Simulation summary

We ran WC on the (100) surface of TaRhNiCu [I-4m2] (5.7 Å film) and found that its calculated band gap Eg is 0.00 eV. When a Pt_P center (site 1 of 2) in orthorhombic CdP₂ (sublattice concentration 1/32) is calculated with LDA, the calculated max. energy gap near EF is 0.837 eV and the calculated ε(lowest unoccupied) − ε(highest occupied) is 0.000 eV. Measurements on undoped CdP2 (P43212) find a band gap of 2.02 eV (single crystal, 293 K).